Crystal & Space group & Case & Theory & Remark & Result & expt. \\
\hline
2H-copper scandium oxide & - & - & r2SCAN meta-GGA & - & ρ_calc 4.59 g/cm³; energy relative to competing phases 12 meV atom⁻¹; E_coh per atom 5.99 eV per atom & - \\
Ag2BeGeSe4 & I-4 & - & r2SCAN+rVV10 & - & modulus of rigidity (G) 15 GPa; Young's modulus E 42 GPa & - \\
PtTeBr2 & P-1 & - & r2SCAN+rVV10 & - & modulus of rigidity (G) 14 GPa; Young's modulus E 36 GPa & - \\
RbSc(SeO3)2 & R-3 & - & r2SCAN meta-GGA & - & ρ_calc 3.88 g/cm³; E_coh per atom 4.49 eV per atom & - \\
PaSb2 & P4/nmm & - & r2SCAN+rVV10 & - & ρ_calc 9.72 g/cm³; energy relative to competing phases -122 meV atom⁻¹; E_coh per atom 4.78 eV per atom; electronic density of states at the Fermi level N(E_F) 0.78 per eV per atom & - \\
Ti6InBi & Pm-3 & (321)-oriented surface & r2SCAN meta-GGA & - & surface energy per unit area 1.67 J/m^2 & - \\
HfSnO4 & Cmmm & - & DD-r2SCANH with spin-orbit coupling & - & difference between the lowest direct and fundamental band gaps (E_dir − E_g) in DD-r2SCANH 0.00 eV & - \\
Ga2SiTe & I-42d & - & HSEsol & - & cell volume per atom 25.3 Å³ per atom & - \\
BiSc3Te2 & R-3m & - & r2SCAN, from the optical spectrum & - & Drude plasma energy ħω_p 2.88 eV & - \\
A15 Ti3Ir & - & - & r2SCAN meta-GGA & - & cell volume per atom 15.7 Å³ per atom & volume 15.64 Å³/atom (diffraction) \\
TiGeO4 & I4_1md & - & r2SCAN with independent particles and HSE06's gap, where absorption reaches 1 per μm & 0.82 eV above the gap & absorption onset (α = 1 μm⁻¹) 3.98 eV & - \\
Ag2SnTeSe2 & Cmc21 & - & HSE06+D3 & - & highest Γ-point phonon frequency without LO–TO splitting (HSE06) 263 cm⁻¹; HSE06 intensity of the strongest IR band as a share of the total IR intensity 28 %; IR intensity of the strongest mode (HSE06) 168 km/mol per formula unit; summed intensity of all IR-active modes per unit volume with the HSE06 hybrid functional 3.59 km/mol per Å³ & - \\
NaCl-type barium monoxide & - & - & full matrix elements in PBEsol, on HSE06's bands & - & electron mobility calculated with full electron–phonon matrix elements 45 cm²/Vs; μ_p (full-matrix-element calculation) 11 cm²/Vs & - \\
ZrTaSi & I4/mmm & - & r2SCAN meta-GGA & - & intrinsic (phonon-limited) resistivity along the easy transport direction at room temperature 15.67 uOhm cm; ratio of the resistivity along the least conductive direction to that along the most conductive 1.73; phonon-limited resistivity at 77 K from the Ziman formula (r2SCAN) 2.56 uOhm cm; temperature coefficient of the phonon-limited resistivity at room temperature in r2SCAN 0.374 % per K; Drude momentum relaxation time at room temperature calculated with r²SCAN 15.0 fs; unscreened plasma frequency ω_p from the r²SCAN functional 4.23 eV & - \\
In3GaN4 & Cm & - & G₀W₀@r2SCAN, with spin-orbit coupling where it matters, at 300 K & - & m*_DOS (holes, G0W0) 1.34 m0 & - \\
arsenopyrite-type FeAsTe & - & - & DD-r2SCANH with spin-orbit coupling & - & difference between the lowest direct and fundamental band gaps (E_dir − E_g) in DD-r2SCANH 0.00 eV & - \\
α-bismuth(III) oxide & P2_1/c & - & HSE06 hybrid DFT & - & calculated minimum vertical gap between the valence and conduction bands 3.69 eV; ρ_calc 9.08 g/cm³; energy relative to competing phases 7 meV atom⁻¹ & density 9.4 g/cm³ (α, X-ray density); Bi2O3 (β, tetragonal, P-421c): band gap 2.58 eV \\
Zr3SnO8 & P-43m & - & r2SCAN meta-GGA & - & LTC in the direction of easiest heat flow at room temperature from the phonon Boltzmann equation at the r2SCAN level 4.03 W/(m·K) & - \\
powellite (calcium molybdate) & - & - & Boltzmann equation in the hybrid HSE06 & - & κ_C/(κ_P + κ_C) at room temperature (phonon BTE, HSE06) 12.94 %; max/min LTC anisotropy at room temperature (DFT-HSE06 + BTE) 1.12; κ_L along the lowest-κ direction at room temperature (HSE06, BTE) 2.67 W/(m·K); HSE06 mean relative line width of the phonon modes at room temperature from the Peierls-Boltzmann equation 2.78 %; Tr(κ_ph)/3 at room temperature at the HSE06 level 2.89 W/(m·K) & thermal conductivity 3.97 W/(m K) (298 K) \\
chalcopyrite NaPN2 & - & - & r2SCAN meta-GGA & - & enthalpy of formation -0.81 eV per atom & - \\
yttrium oxytelluride (Y2O2Te) & I4/mmm & - & r2SCAN meta-GGA & - & r2SCAN electron-phonon coupling constant λ at a doping of 0.1 electrons per atom 0.090; r2SCAN logarithmically averaged phonon energy ħω_log with 0.1 added electrons per atom 24.6 meV; anisotropic T_c at a doping of 0.1 electrons per atom (r2SCAN) 0.0 K; T_c at 0.1 e/atom electron doping (r2SCAN) 0.0 K & - \\
Cs2HgAsBr6 & Fm-3m & - & r2SCAN+rVV10 & - & bulk modulus K 28 GPa & - \\
lead chromate oxide (Pb2CrO5) & C2/m & - & r2SCAN meta-GGA & or more & maximum eigenvalue of the hole effective-mass tensor 50 m0 & - \\
Co7ZnN2 & Fm-3m & (210) surface & r2SCAN meta-GGA & - & surface energy per unit area 1.91 J/m^2 & - \\